In2GaBP4 (Amm2, orthorhombic) by GLLB-SC -> calculated band-gap energy 0.97 eV
hanawaltite (Hg7O3Cl2), biaxially strained by +1% in the (001) plane by HSE -> a 6.624 Å, cell length b 11.90 Å, cell length c 14.50 Å, calculated density 8.850 g/cm³, average nearest-neighbor distance 2.237 Å, shortest O–neighbor distance in the first coordination shell 2.029 Å [experiment: Hg7O3Cl2 (Pbcm): a = 6.46, b = 11.777, c = 13.891 Å (diffraction, on the paper's own axes)]
MgAuP (P6_3/mmc, hexagonal) by r²SCAN -> average volume per atom 18.2 A^3/atom
ZrCrSi4C6 (Pmm2, orthorhombic), under uniaxial strain of -3% in the [001] direction, other dimensions fixed by SCAN -> net magnetization 0.16 μB/atom
Pd2CuSn (Fm-3m, cubic) by GGA-PBEsol -> average volume per atom 15.1 A^3/atom
Pt2NiPdO8 (P-1, triclinic) by r²SCAN -> hole conductivity effective mass (directional harmonic mean) 1.839 m₀
YAgTe2 (C2/m, monoclinic) by DFT-LDA -> hole conductivity effective mass (directional harmonic mean) 0.251 m₀
HfRh4In2Si (P4/mmm, tetragonal), biaxially strained by +1% in the (001) plane by PET-OMat-S (machine-learned potential) -> elastic strain energy 1.805 meV/atom, ⟨σ_∥⟩ (tension positive) 1.731 GPa
HfZrPtCo (F-43m, cubic) by HSE -> bulk modulus B_0 160 GPa
BaAgTeF (P4/nmm, tetragonal) by GGA-PBEsol -> average volume per atom 23.8 A^3/atom
Nb6Pt7 (R-3m) by OFR2 (remark: doubtful: it includes the strain energy of another functional's geometry) -> E_f -0.47 eV per atom
Ru3Mo3Ni2 (P4mm, tetragonal) by r²SCAN -> bulk modulus B_0 269 GPa
Fe7InAl4 (P-3m1) by GGA-PBEsol -> net magnetization 1.07 μB/atom
Mg2CdHgSeTe3 (Pm) by r²SCAN -> m_e* 0.14 m₀
WTiO4 (I4_1md, tetragonal) by r²SCAN -> a 6.725 Å, cell length c 5.804 Å, calculated density 7.481 g/cm³, average nearest-neighbor distance 1.969 Å, shortest Ti–neighbor distance in the first coordination shell 1.969 Å, distance from Ti to its farthest first-shell neighbor 2.086 Å
Pt3Mg (I4/mmm, tetragonal) by MACE-MPA-0 (machine-learned potential) (remark: without LO-TO splitting) -> highest Γ-point phonon frequency 254 cm^-1